Calculated properties

AsBaSb (Cmcm, no. 63) / r2SCAN+rVV10 / total magnetic moment per atom: 0.0 Bohr magnetons per atom
BeNaP (P4/nmm, no. 129) / HSE / calculated band gap: 2.2 eV
MgZn3Te4 (I-42m) / evGW0 / calculated band gap: 2.7 eV [measured: MgZn3Te4 (alloy, F-43m): band gap 2.4 eV (UV-vis-NIR transmittance)]
CuLuSrTe₃ (Cmcm, no. 63) / r²SCAN / volumetric mass density: 6.72 g cm⁻³ / decomposition energy (negative if stable): -10 meV per atom / cohesion energy: 4.16 eV atom⁻¹
GaHInLa (P3m1, no. 156) / r²SCAN / bulk modulus B: 63 GPa
BrHgI (P2₁2₁2₁, no. 19) / r2SCAN, on the structure from r2SCAN+rVV10 / ε_∞ (r2SCAN): 4.61
Mg₃P₂Ru (Pn3̄m, no. 224) / GGA-PBE / volumetric mass density: 3.75 g cm⁻³ / decomposition energy (negative if stable): 333 meV per atom / cohesion energy: 3.29 eV atom⁻¹ / density of states at the Fermi energy: 0.47 per eV per atom
TlPO2F2 (P-1) / rev-vdW-DF2 / total magnetic moment per atom: 0.0 Bohr magnetons per atom
AsCuLiO₄ (Imma, no. 74) / r²SCAN / calculated E_g (direct): 1.04 eV
B₂Li₂Na₂O₅ (Cmcm, no. 63) / HSE / calculated E_g (direct): 6.26 eV
B₂GeMgO₆ (P3̄1c, no. 163) / r²SCAN / atomic volume: 9 Å3/atom
NiPtGe (P-62m) / r²SCAN / volumetric mass density: 13.35 g cm⁻³ / decomposition energy (negative if stable): 29 meV per atom / cohesion energy: 5.08 eV atom⁻¹ / density of states at the Fermi energy: 0.25 per eV per atom
Rb3RhH4 (I4/mmm) / r²SCAN / total magnetic moment per atom: 0.0 Bohr magnetons per atom
Al₄GdLi (F4̄3m, no. 216) / r²SCAN / highest magnetic moment on any atom: 7.24 Bohr magnetons / J_s: 0.00 T / absolute spin polarisation at the Fermi level: 0.0 % / energy gain of the FM state over the most stable alternative spin configuration: -6 meV per magnetic atom
KPF6 (Immm) / r²SCAN / total magnetic moment per atom: 0.0 Bohr magnetons per atom
F₇LiMgV (C2, no. 5) / PBE+U / volumetric mass density: 3.06 g cm⁻³